Within BEEF-vdW, heptachromium tricarbide in #62 is found to have a ΔE_f of -0.07 eV per atom. Experimentally, it has a formation enthalpy of -149.2 kJ/mol (298 K, adiabatic oxygen combustion calorimetry).
Li2In2SiS6 in #9 was studied in MS2, where its lattice parameter a equals 12.142 angstrom, its b-axis length equals 7.051 angstrom, its c-axis length equals 12.101 angstrom and its lattice angle β equals 109.94 deg. As measured, it has a = 12.074, b = 7.022, c = 12.08 Å (single crystal, 296 K, single-crystal diffraction, on the paper's own axes).
Within GGA-PBEsol, DyAs in Fm-3m is found to have a lattice parameter a of 5.732 angstrom. In experiments on it, a = 5.79 Å (NaCl type, 298 K).
Within optB86b-vdW, Na2ZnGe2Se6 in #140 is found to have a lattice parameter a of 7.761 angstrom and a c-axis length of 18.833 angstrom. As measured, Na2ZnGe2Se6 (I4/mcm) has a = 7.757, c = 18.734 Å (293 K, diffraction).
Within r2SCAN0, orthorhombic perovskite terbium scandate (remark: 4f levels left out) is found to have a calculated VBM–CBM gap of 7.55 eV. Experimentally, TbScO3 (Pnma) has a band gap of 5.61 eV (film, ellipsometry).
Within LC-ωPBE, half-Heusler lithium zinc nitride (r2SCAN-optimized structure) is found to have a calculated VBM–CBM gap of 6.95 eV. Experiment gives LiZnN (F-43m) a band gap of 1.98 eV (photoacoustic spectroscopy).
Within HSE, europous fluoride in #225 is found to have a volume of 16.8 A^3/atom. Measurements on EuF2 (Fm-3m) find a volume of 16.23 Å³/atom (diffraction).
CeB6 in Pm-3m was studied in HSE, where its lattice parameter a equals 4.126 angstrom. Experimentally, it has a = 4.14 Å (CaB6 type (D21)).
zircon-type lutetium(III) phosphate in #141 was studied in PBE0, where its lattice parameter a equals 6.825 angstrom and its c-axis length equals 5.953 angstrom. Experiment gives it a = 6.792, c = 5.955 Å (zircon).
HoPO4 in I41/amd was studied in r2SCAN, harmonic, where its highest zone-center phonon frequency with LO-TO splitting equals 1189 cm^-1.
corundum-type Co4Nb2O9 was studied in PBE+D3 (remark: D3 may have made this false; in its own antiferromagnetic order), where its magnetization M equals 0.00 Bohr magnetons per atom.
Within r²SCAN, tarapacaite (dipotassium chromate) is found to have a highest zone-center phonon frequency with LO-TO splitting of 994 cm^-1.
spinel CuRh2S4 was studied in vdW-DF3-opt2, where its longitudinal elastic wave velocity equals 5.38 km s⁻¹, its transverse speed of sound equals 2.44 km s⁻¹ and its Debye temperature θ_D equals 319 K.
Within r2SCAN+rVV10, K2FeGe3Se8 in #4 is found to have a lattice parameter a of 7.405 angstrom, a b-axis length of 12.256 angstrom, a c-axis length of 17.564 angstrom and a lattice angle β of 97.01 deg.
alpha-caesium chloride in #221 was studied in rev-vdW-DF2, where its volume equals 34.4 A^3/atom. Experimentally, CsCl (Pm-3m) has a volume of 34.84 Å³/atom (diffraction).
rock-salt rubidium iodide in #225 was studied in PET-MAD, harmonic, on a structure that the potential relaxed and DFT didn't, where its ω_TO(Γ) equals 75.7 cm^-1. Experimentally, it has a zone-centre TO phonon of 75.4 cm⁻¹.
Within GGA-PBEsol, titanium(III) oxybromide in #59 is found to have a lattice parameter a of 3.341 angstrom, a b-axis length of 4.016 angstrom and a c-axis length of 8.162 angstrom. Experimentally, it has a = 3.487, b = 3.787, c = 8.529 Å (diffraction, on the paper's own axes).
dicopper tin trisulfide in #9 was studied in AM05, where its volume equals 19.7 A^3/atom. Experimentally, Cu2SnS3 (Cc) has a volume of 20.11 Å³/atom (diffraction).
Within HSE06, corrected for spin-orbit coupling, Li2WO3(TeO3) in #14 is found to have a ΔE_f of -1.86 eV per atom.
Within optB86b-vdW, EuTiO3 in Pm-3m is found to have a single-crystal elastic constant C33 of 354 GPa, a single-crystal elastic constant C44 of 96.1 GPa and a single-crystal elastic constant C66 of 96.1 GPa. Measurements on it find a C44 of 116.3 GPa (cubic perovskite, single crystal, 288 K, resonant ultrasound spectroscopy).
Within BLYP, CaCu5-type lanthanum pentanickel in #191 is found to have a single-crystal elastic constant C33 of 219 GPa, a single-crystal elastic constant C44 of 48.9 GPa and a single-crystal elastic constant C66 of 36.0 GPa. Experimentally, LaNi5 (P6/mmm) has a C33 of 230 GPa (hexagonal) and a C44 of 59.9 GPa (hexagonal).
the Ru-Ga compound RuGa2 in #70 was studied in PET-OMat (a learned potential that was trained on PBE), at its own relaxed structure and not DFT's, where its volume equals 14.5 A^3/atom.
aurous iodide in #138 was studied in HSEsol, where its lattice parameter a equals 4.372 angstrom and its c-axis length equals 13.937 angstrom. In the lab, it shows a = 4.36 Å (AuI type, tetragonal).
Within B3LYP, Reuss's bound, as under hydrostatic pressure, ulexite (NaCaB5O6(OH)6·5H2O) is found to have a bulk modulus K of 29 GPa.